At the PET-OMat-S (machine-learned potential) level, MnPdNiGa (space group I-4m2, #119) ((001) biaxial strain, ε = -1%) shows a volume of 13 Å³ per atom.
According to GGA-PBEsol, hexagonal Pd2Ge has a calculated band gap of 0.0 eV.
At the r2SCAN+SOC level, TiVGe2Si2 (space group F222, #22) shows a density of states within about 0.2 eV of the Fermi level of 0.348 states/eV per atom.
At the HSE level, CuV2O6 (space group P-1, #2) (+1% [001] uniaxial strain) (remark: doubtful) shows a mean electron effective mass of 2.35 electron masses.
At the r2SCAN+D3(BJ) level, WMo2VSe8 (space group P3m1, #156) shows a bulk modulus of 50 GPa.
At the GGA-PBEsol level, ordered Mg0.4Hg0.6S (space group I-4m2, #119) shows a volume of 24 Å³ per atom.
At the HSE level, Mo3Rh4Ni (space group Cmm2, #35) shows a calculated band gap of 0.0 eV.
At the HSE12 level, A15 V3Ge (space group Pm-3n, #223) shows a volume of 13 Å³ per atom. Experiment gives it a volume of 13.69 Å³/atom (diffraction).
According to LDA, a 2D sheet of Hg6TeS3Se2 has a mean electron effective mass of 0.22 electron masses.
According to GGA-PBEsol, ordered Mg0.25Zn0.75Se0.5Te0.5 (space group Cmm2, #35) has a calculated band gap of 1.0 eV.
According to GGA-PBEsol, WMoC (space group Pca21, #29) (-0.8% [001] uniaxial strain) has a volume of 12 Å³ per atom.
According to TASK, ordered In2S0.5Se1.5Te (space group R3m, #160) has a density of states within about 0.2 eV of the Fermi level of 0.099 states/eV per atom.
At the GGA-PBEsol level, SmBi2O4Cl (space group P4/mmm, #123) shows a calculated band gap of 0.0 eV.
According to PET-OMat-S (machine-learned potential), PbHg3Te4 (space group Amm2) has a lowest optical phonon at the zone centre (negative if imaginary) of 15.02 cm⁻¹.
At the GGA-PBEsol level, Hg3SeTe2 (space group I-4m2, #119) shows a lattice constant a of 4.537 Å, a lattice constant c of 19.06 Å, a density of 7.924 g/cm³ and a mean distance to the nearest neighbour of 2.751 Å.
At the r²SCAN level, Fe4Co4PtNi (space group Amm2, #38) (-4.5% [001] uniaxial strain) shows a density of states within about 0.2 eV of the Fermi level of 0.765 states/eV per atom, a spin polarisation near the Fermi level of -70.33 % and a largest spin moment on one atom of 2.953 μB.